formula  symmetry  case  theory  remark  result  measured
In4Al3P2As5  Cm, No. 8  substitutional Si on the As site (site 1 of 5), site fraction 1/15  PBEsol  -  substitution energy E_sub 1.8 eV  -
Ti3Pd2PtIn3  P-62m, No. 189  -  BEEF-vdW  -  ΔHf -0.4 eV atom⁻¹  -
TiCu2  P6/mmm, No. 191  -  EAM (force field)  -  bulk modulus B 103 GPa  -
Ni3InSnSe2  R-3m  neutral Sn-on-In antisite, 28-atom cell  HSEsol  -  N(E) within ~0.4 eV of EF 0.308 states/eV per atom  -
ditantalum silicide  I4/mcm, No. 140  -  PBEsol  -  N(E) within ~0.4 eV of EF 0.591 states/eV per atom  -
Ir6Al2B(111) surface  Fm-3m, No. 225  d_slab = 13.6 Å  rMS-RPBEl  -  N(E) within ~0.2 eV of EF 0.663 states/eV per atom  -
ZnBi2F12  P-1  sheet, 1 layer  rVV10  -  ionization potential 10.6 eV  -
KAuI4  P21/c  -  r2SCAN  -  unit-cell edge length a 9.976 Å; lattice constant b 7.079 Å; lattice parameter c 14.30 Å  a = 9.686, b = 7.045, c = 13.932 Å (diffraction, on the paper's own axes)
CrNiGe  Cmcm, No. 63  neutral Ni-on-Cr antisite defect, 24-atom simulation cell, with respect to the elemental phases  PBEsol  -  defect formation energy -0.3 eV  -
Hf2RuZn  P4/mmm  (110) surface, 6.8 Å film  r2SCAN  doubtful  N(E) within ~0.2 eV of EF 0.681 states/eV per atom  -
La2GdAl3F18  Immm, No. 71  -  r2SCAN  doubtful  hole effective mass (harmonic mean over directions) 9.283 m_e  -
EuS2  Immm, No. 71  -  SOGGA  -  N(E) within ~0.4 eV of EF 1.489 states/eV per atom; spin polarization around the Fermi energy 95.68 %; max. atomic spin moment ms 6.227 μB  -
Y7Pd2S2(010) surface  Imm2, No. 44  d_slab = 14.9 Å  HSE06  doubtful: it includes the strain energy of another functional's geometry  specific surface energy 1.4 J m-2  -
ordered CdS0.625Te0.375  Cm, No. 8  neutral S-site vacancy (site 4 of 5), 32-atom simulation cell, with respect to the elemental phases  rev-vdW-DF2  doubtful: it includes the strain energy of another functional's geometry  defect formation energy 2.6 eV  -
Cd2Zn5Te7  P1, No. 1  substitutional Bi on the Te site (site 7 of 7), site fraction 1/14  MS0  -  calculated largest gap near EF 0.874 eV; calculated energy gap between occupied and unoccupied states 0.000 eV  -
LiCa2TcH6  Fm-3m, No. 225  -  PBEsol+DMFT  -  largest screened d-shell local moment in the paramagnetic phase 0.000 μB; maximum short-time (τ = 0) d-shell moment 1.318 μB  -
Sc5IrIn4  P4/mmm  (110) surface, 8.9 Å film  PBEsol  doubtful: a missing or small moment may come from starting with too little spin, or none  max. atomic spin moment ms 0.087 μB  -
CaCuAs(110) surface  I41md, No. 109  d_slab = 5.8 Å  r2SCAN+D3(BJ)-ATM+SOC  doubtful: it includes the strain energy of another functional's geometry  specific surface energy 1.0 J m-2  -
La4PtSeTe2  Imma, No. 74  -  PET-MAD-S 1.6 (machine-learned potential)  -  ΔHf -1.8 eV atom⁻¹  -
lutetium polonide(110) surface  Fm-3m, No. 225  d_slab = 13.0 Å  r2SCAN  -  specific surface energy 0.5 J m-2  -
AgIn2Sn2  I4mm, No. 107  -  PET-OMat-S (machine-learned potential)  -  C11 66.60 GPa; C12 25.68 GPa; C13 40.42 GPa; C33 51.43 GPa; C44 0.29 GPa  -
LiCu2AgO4  Pmm2, No. 25  -  optB88-vdW+U  -  calculated band gap Eg 0.0 eV  -
Sb2Se2Te  R-3m, No. 166  substitutional W on the Sb site, site fraction 1/14  rVV10  -  substitution energy E_sub 1.5 eV  -
Pd3Te2  R32, No. 155  -  PBEsol  -  cell volume per atom 21 A^3/atom  -